Within MACE-MPA-0 (machine-learned potential), MgLaNiSi2 (space group I-4m2) (remark: without LO-TO splitting) is found to have a highest zone-center phonon frequency of 382 cm-1.

Within PET-MAD-S 1.6 (machine-learned potential), PbLu (space group Cmcm, orthorhombic) (on the lattice of ScPb) (remark: without LO-TO splitting) is found to have a highest zone-center phonon frequency of 142 cm-1.

HgCd₂MgS₄ (space group Pm, monoclinic) (+2.4% uniaxial strain along [001], other dimensions held) was studied in r²SCAN (remark: without LO-TO splitting), where its highest zone-center phonon frequency equals 321 cm-1.

Within PBEsol, ZnCd₃Se₃Te (space group Cm, monoclinic) (at 3 GPa) (remark: without LO-TO splitting) is found to have a highest zone-center phonon frequency of 216 cm-1.

Within PBEsol, ReRhCoSi (space group F-43m) (remark: without LO-TO splitting) is found to have a highest zone-center phonon frequency of 225 cm-1.

Within PBEsol, Zn₂CdMg₅O₈ (space group P4/mmm, tetragonal) (at 5 GPa) (remark: without LO-TO splitting) is found to have a highest zone-center phonon frequency of 659 cm-1.

In the lab, Si (Fd-3m) shows a highest zone-centre phonon of 523 cm⁻¹ (298 K, Raman scattering). open-framework Si (Si24) was studied in PET-OMAD-S (machine-learned potential) (remark: without LO-TO splitting), where its highest zone-center phonon frequency equals 520 cm-1.

C2H3AuClN (space group P21/m) was studied in BEEF-vdW (remark: doubtful: it relaxed to a cell whose proportions differ from the given one's by over 8%; without LO-TO splitting), where its highest zone-center phonon frequency equals 3087 cm-1.

Al₂PdCuZr₂ (space group C2/m, monoclinic) was studied in PBEsol (remark: without LO-TO splitting), where its highest zone-center phonon frequency equals 426 cm-1.

Cu4AlGaS6 (space group Cm) was studied in PBEsol (remark: without LO-TO splitting), where its highest zone-center phonon frequency equals 439 cm-1.

Ga₅InP₆ (space group R3, rhombohedral) was studied in PET-OMat-S (machine-learned potential) (remark: without LO-TO splitting), where its highest zone-center phonon frequency equals 366 cm-1.

Ag₅Ni (space group Cmmm, orthorhombic) (-0.75% biaxial strain in the (001) plane) was studied in MACE-MPA-0 (machine-learned potential) (remark: without LO-TO splitting), where its highest zone-center phonon frequency equals 162 cm-1.

Measurements on unstrained ZrS3 (ZrSe3 type, P21/m) find a highest zone-centre phonon of 530 cm⁻¹ (Ag mode, S-S pair stretch, Raman). ZrS₃ (space group P2₁/m, monoclinic) (+1.5% uniaxial strain along [100]) was studied in MACE-MPA-0+D3(BJ) (machine-learned potential) (remark: without LO-TO splitting), where its highest zone-center phonon frequency equals 494 cm-1.

Within PBEsol, PbRuTeO6 (space group P312) (+2% biaxial strain in the (0001) plane) (remark: without LO-TO splitting) is found to have a highest zone-center phonon frequency of 628 cm-1.

Within PBEsol, NiK₂Cl₄ (space group P4/mmm, tetragonal) (remark: without LO-TO splitting) is found to have a highest zone-center phonon frequency of 372 cm-1.

AlIn₃PSb₃ (space group P3m1, trigonal) was studied in PET-MAD-S 1.6 (machine-learned potential) (remark: without LO-TO splitting), where its highest zone-center phonon frequency equals 343 cm-1.

IrBa₂O₄ (space group I4/mmm, tetragonal) (-0.5% biaxial strain in the (110) plane) was studied in PET-MAD-S 1.6 (machine-learned potential) (remark: without LO-TO splitting), where its highest zone-center phonon frequency equals 564 cm-1.

Mg2ScPd3 (space group P4/mmm) (+1.5% uniaxial strain along [110]) was studied in r²SCAN (remark: without LO-TO splitting), where its highest zone-center phonon frequency equals 304 cm-1.

Within PBEsol, Zn₃CdTeSSe₂ (space group Amm2, orthorhombic) (remark: without LO-TO splitting) is found to have a highest zone-center phonon frequency of 262 cm-1.

AlCu (space group Pm3̄m, cubic) was studied in r²SCAN (remark: without LO-TO splitting), where its highest zone-center phonon frequency equals 262 cm-1.

Within MACE-MPA-0 (machine-learned potential), SnPAsO6 (space group P312) (remark: without LO-TO splitting) is found to have a highest zone-center phonon frequency of 724 cm-1.

Experiment gives unstrained Pb3O4 (minium, P42/mbc) a highest zone-centre phonon of 548 cm⁻¹ (powder, 295 K, micro-Raman). Within r²SCAN, Pb₃O₄ (space group Pbam, orthorhombic) (+3% uniaxial strain along [010]) (remark: without LO-TO splitting) is found to have a highest zone-center phonon frequency of 508 cm-1.

When ZnMoO4 (P2/c) at ambient pressure is measured, the highest zone-centre phonon is 878 cm⁻¹ (powder, FT-Raman). Within r²SCAN, ZnMoO4 (space group I41/a) (at 4 GPa) (remark: without LO-TO splitting) is found to have a highest zone-center phonon frequency of 872 cm-1.

Cu₂Mo₃ (space group I4/mmm, tetragonal) was studied in SevenNet-l3i5 (machine-learned potential) (remark: doubtful: it relaxed to a cell whose proportions differ from the given one's by over 8%; without LO-TO splitting), where its highest zone-center phonon frequency equals 218 cm-1.